| crystal | symmetry | system | method | result | observed |
|---|---|---|---|---|---|
| alpha-vanadium(V) oxide | Pmmn | +1.5% isotropic strain within the (100) plane | r2SCAN meta-GGA | unit-cell parameter a 3.508 angstrom; b-axis length 11.69 angstrom; cell length c 4.442 angstrom; mass per unit volume 3.315 g/cm^3; mean nearest-neighbour distance 1.686 angstrom; minimum first-shell distance around O 1.573 angstrom | V2O5 (Pmmn): a = 3.545, b = 11.498, c = 4.345 Å (diffraction, on the paper's own axes); unstrained V2O5 (shcherbinaite, Pmmn): density 3.36 g/cm³ (synthetic) |
| ScNaS2 | R3m | - | DFT (PBEsol) | electron effective mass 0.83 m₀ | - |
| BeMg3Te4 | P-43m | - | r2SCAN0 | volume 30 Å^3/atom | - |
| ordered Ti2Ge0.5Si0.5 | I422 | - | SCAN+rVV10 | theoretical band gap 0.0 eV | - |
| Sn2Mg2P3As | C2 | - | HSE06 hybrid DFT | theoretical band gap 1.9 eV | - |
| CaB2O4 (calcium metaborate) | Cccm | - | DFT (PBEsol) | ΔEf -2.7 eV/atom | CaB2O4 (orthorhombic, Pbcn): formation enthalpy -2031 kJ/mol |
| L12 CrNi3 | Pm-3m | - | SCAN | density of electronic states g(E) within roughly 0.2 eV on either side of the Fermi level 1.050 states/eV per atom; average electron speed at the Fermi level 2.052 10⁵ m/s; spin polarization around the Fermi energy 70.69 %; largest on-site spin moment 2.794 μB | - |
| Rh2Ge | P-62m | - | r2SCAN meta-GGA | density of electronic states g(E) within roughly 0.2 eV on either side of the Fermi level 0.812 states/eV per atom | - |
| PtCuBa2Ge6 | Amm2 | - | DFT (PBEsol) | ΔEf -0.6 eV/atom | - |
| WTiZr | Imma | - | r2SCAN meta-GGA | volume 19 Å^3/atom | - |
| Al3InTe4 | I-42m | - | MS0 | volume 28 Å^3/atom | - |
| GaNb2Hf2 | I4/mmm | - | r2SCAN meta-GGA | density of electronic states g(E) within roughly 0.2 eV on either side of the Fermi level 0.851 states/eV per atom; unscreened plasma energy averaged over polarisation directions 5.111 eV; bare in-plane plasma frequency ωp,ab 5.775 eV; intraband plasma energy for polarisation parallel to the c axis 3.416 eV; direction-averaged ρλ 9.034 10⁻¹⁶ Ω m²; ab-plane ρ × λ 7.153 10⁻¹⁶ Ω m² | - |